DFT results

GaS (P6₃mc, no. 186) was studied in PBE+D3(BJ), where its electron effective mass m* equals 0.49 m0.

ordered W₀.₅Mo₀.₅S₂ (P6̄m2, no. 187) (+1.5% biaxial strain parallel to (0001), zero out-of-plane strain) was studied in PBE+D3(BJ) (remark: without LO-TO splitting), where its highest-frequency Γ mode without LO–TO splitting equals 459 1/cm.

Within PBE+D3(BJ), BiPSeTe₂ (R3m, no. 160) is found to have a cell volume per atom of 27.0 Å³ per atom.

Within PW91, Zn6SSe3Te2 (P3m1) (at 4.5 GPa) is found to have a theoretical bandgap of 0.49 eV.

51R-SiC (R3m, no. 160) ((0001) plane strained biaxially by +1%) was studied in r2SCAN, where its strain along the (0001) plane normal equals -0.165 %.

A 2D sheet of WSeTe (in-plane ε_xx = ε_yy = +1%) was studied in PBE (remark: doubtful), where its ionization potential (IP) equals 5.39 eV.

A 2D sheet of ordered Hf₀.₅Zr₀.₅SeTe (uniaxial strain ε_xx = +1%, x ∥ shortest lattice vector) was studied in PBE, where its in-plane strain perpendicular to the loading direction equals -0.209 %.

ordered GaTe₀.₂₅Se₀.₅S₀.₂₅ (P3m1, no. 156) was studied in SevenNet-l3i5+D3(BJ) (machine-learned potential), where its VRH shear modulus G equals 11.09 GPa, its VRH Young's modulus equals 29.47 GPa, its elastic constant C11 equals 63.29 GPa, its elastic constant C12 equals 28.01 GPa, its elastic constant C13 equals 13.39 GPa and its elastic constant C33 equals 37.47 GPa.

BaLaFe₂O₆ (Fm3̄m, no. 225) (ferromagnetically ordered) was studied in optB88-vdW, where its total magnetic moment per atom equals 0.66 Bohr magnetons per atom.

In the lab, SbSBr (Pnma) shows an optical gap of 2.2 eV (approximate, light absorption). SbSBr (Pnma, no. 62) was studied in HSE06@PBE, where its theoretical bandgap equals 2.30 eV.

PdNiGeSi (Pmn2₁, no. 31) ((001) plane strained biaxially by -3%) was studied in MACE-MPA-0 (machine-learned potential), where its energy difference ΔE with respect to the unstrained lattice equals 16.37 meV per atom and its average in-plane normal stress (+ tensile, − compressive) equals -6.330 GPa.

Measurements on SnO2 (tetragonal) find a band gap of 3.6 eV (bulk value). SnO₂ (P4₂/nmc, no. 137) was studied in GW (G0W0 from LDA), where its theoretical bandgap equals 1.61 eV.

In the lab, BAs (F-43m) at ambient pressure shows a volume of 13.63 Å³/atom (diffraction). Within GFN1-xTB (tight binding), zincblende BAs (pressurized to 4 GPa) is found to have a cell volume per atom of 12.7 Å³ per atom.

In the lab, WS2 (P63/mmc) shows a smallest direct gap of 2.0 eV (300 K, A exciton transition energy, exciton binding not added). WS₂ (P6₃/mmc, no. 194) was studied in rev-vdW-DF2, where its theoretical minimum vertical band gap equals 1.836 eV.

Within PBE, CaMgZnN₂ (P2/c, no. 13) (remark: doubtful) is found to have a static relative permittivity of 24.7.

Within MACE-MPA-0 (machine-learned potential), ordered InGa₀.₅Al₀.₅S₃ (P6̄m2, no. 187) (remark: without LO-TO splitting) is found to have a highest-frequency Γ mode without LO–TO splitting of 404 1/cm.

In the lab, SiO2 (amorphous, fused silica) shows a band gap of 9.0 eV (298 K). SiO2 (P6422) was studied in HSE06@PBE, where its theoretical bandgap equals 7.36 eV.

Within PBEsol, a 2D sheet of NbSeTe (in-plane ε_xx = ε_yy = -2%) is found to have a workfunction of 5.04 eV.

TlGaSe₂ (I222, no. 23) was studied in PW91, where its theoretical minimum vertical band gap equals 0.588 eV.

B₄N₃P (Amm2, no. 38) was studied in vdW-DF-cx, where its cell volume per atom equals 7.3 Å³ per atom.

Within PBE+D3(BJ), W3MoTe8 (Pm) is found to have a formation energy from the elements of -0.14 eV per atom.

Within LDA, RhIrO4 (Cmmm) (-0.8% uniaxial strain along [001]) is found to have a theoretical bandgap of 0.00 eV.

Ti₆CN₅ (C2/m, no. 12) ((100) plane strained biaxially by +0.75%) was studied in LAK, where its DOS within ~0.4 eV of E_F equals 0.354 states/eV per atom.

ordered Si₀.₅Ge₀.₂₅Sn₀.₂₅ (P3m1, no. 156) was studied in PW91, where its cell volume per atom equals 25.1 Å³ per atom.

Within PBEsol, YHg (Pm-3m) (-1% biaxial strain in the (001) plane) (remark: doubtful: differences from other cells or methods may come from unequal k-meshes, smearings or other settings; without LO-TO splitting) is found to have a highest-frequency Γ mode without LO–TO splitting of 104 1/cm.

Ga₃Al₄PAs₆ (Cm, no. 8) ((100) plane strained biaxially by +2%) was studied in PBE, where its energy difference ΔE with respect to the unstrained lattice equals 8.160 meV per atom and its average in-plane normal stress (+ tensile, − compressive) equals 2.793 GPa.

SiTe₃O (Cm, no. 8) was studied in rev-vdW-DF2, where its mean first-shell distance at the Si site equals 2.673 Å.

HfSnS4 (P3m1) (+0.75% shear strain between [1-100] and [11-20]) was studied in r2SCAN+D3(BJ), where its theoretical minimum vertical band gap equals 2.120 eV.

Within MACE-MPA-0 (machine-learned potential), PdNi₂Si₃ (P4mm, no. 99) (remark: without LO-TO splitting) is found to have a highest-frequency Γ mode without LO–TO splitting of 351 1/cm.

Rb₂CoP₂O₇ (Cc, no. 9) was studied in PBE+U, where its formation energy from the elements equals -2.50 eV per atom.

Within PBE, BiAl3O6 (R3) is found to have an electron effective mass m* of 0.63 m0.

Within GLLB-SC, PbGeSSe (Pmn2₁, no. 31) (+1.5% [001]/[100] shear strain) is found to have an electron effective mass m* of 0.19 m0.